Calculated properties

tetragonal dimolybdenum boride
functional: r²SCAN
energy of formation: -0.33 eV/atom
expt.: formation enthalpy = -25.5 kcal/mol, or -0.369 eV/atom (298 K)

SiO2 in the laumontite (LAU) framework at 0.8 bar and 335 K, binary Xe/Kr, y_Xe = 20%
functional: VASP (rev-vdW-DF2)
selectivity: 14.2

YSbI in C2/m, #12
functional: r2SCAN+rVV10
density: 5.12 g/cm³
energy above competing phases: 191 meV/atom
cohesive energy: 4.02 eV/atom
states at Fermi level: 0.18 per eV per atom

trisodium orthovanadate in Pnma, #62
functional: r²SCAN
depth of the self-trapped electron's level: 1.89 eV
electron self-trapping energy: 0.85 eV
depth of the level of an electron self-trapped on V: 1.89 eV

Dy5Pd2Pb in I4/mcm, #140
functional: r²SCAN
volume: 25.8 Å³/atom

BaAuIn in Pnma, (101) surface
functional: r²SCAN
work function: 2.08 eV

DyNiOsSi2 in P4/nmm, #129, interstitial H atom
functional: r²SCAN
remark: 4f moments left out
binding energy of one added H atom: -0.21 eV
volume that one added H atom takes up: 1.9 Å³
change of the cell's net moment with one H atom added: 0.00 μB

Ge grown at 850 °C and doped with Al to 10^20.07 cm⁻³
functional: VASP (PBEsol)
log10 of the holes per cm³: 20.07
log10 of the solubility per cm³: 20.77
supersaturation: -0.488 eV

Y5Ni2Sn in I4/mcm
functional: r²SCAN
energy of formation: -0.46 eV/atom

(001) NaNi2As2 surface in C2/m, #12, another termination, nonmagnetic calculation
functional: r²SCAN
surface energy: 0.53 J/m2

CaScGe2 in Pmmn, #59
functional: r²SCAN
volume: 21.6 Å³/atom

ZrGa2 in I4/mmm, #139
functional: r²SCAN
density: 7.11 g/cm³
cohesive energy: 4.35 eV/atom
states at Fermi level: 0.30 per eV per atom

Li2CeN2 in P-3m1, #164
functional: HSE06
computed least direct gap: 2.80 eV

trilithium tantalate in C2/m, #12
functional: HSE06
computed least direct gap: 5.21 eV
expt.: Li3TaO4 (alloy, Fm-3m): smallest direct gap = 4.95 eV (diffuse reflectance)

CdGe2I6 in P-31m
functional: DD-r2SCANH with spin-orbit coupling
computed band gap: 2.97 eV

Ir2AlSi3 in Pn-3m, (111) surface
functional: learned potential, on a structure that it relaxed and DFT didn't
adsorption energy of C by a learned potential, on a structure that it relaxed and DFT didn't: 3.56 eV
adsorption energy of CH3 by a learned potential, on a structure that it relaxed and DFT didn't: -0.25 eV
adsorption energy of C less that of CH3 by a learned potential, on a structure that it relaxed and DFT didn't: 3.81 eV

TaOI2 in C2/m, #12
functional: DD-r2SCANH with spin-orbit coupling
computed band gap: 1.97 eV

Li2MgCl4 in Cmmm, #65
functional: r²SCAN
electronic permittivity by r2SCAN: 2.74

Si: the Si(001) surface with 1 Al, 2 O and 1 H added, structure a3cc2f
functional: our DFT code (PBEsol)
energy from the start: -0.94 eV

CrSBr in Pmmn
functional: r2SCAN+rVV10
exfoliation energy: 15.0 meV/Å²

(100) NiAsP surface in P21/c, #14
functional: RPBE
adsorption energy of CH3 by RPBE: 0.73 eV
adsorption energy of C by RPBE: 3.08 eV
adsorption energy of C less that of CH3 by RPBE: 2.35 eV

SnSe:Na (N_Na = 10^19.05 cm⁻³, T_growth = 350 °C, anion share = 1)
functional: VASP (PBEsol with hybrid band edges)
remark: in holes, at the solubility limit
log10 of the doping limit per cm³: 19.62

K2PbBe2F8 in R-3m, #166
functional: r²SCAN
computed least direct gap: 6.24 eV

KZnP in P63/mmc
functional: the study of doping limits (r2SCAN+rVV10, against HSE06's band edges)
p-type doping limit above the valence-band top: -0.98 eV
n-type doping limit below the conduction-band bottom: -0.39 eV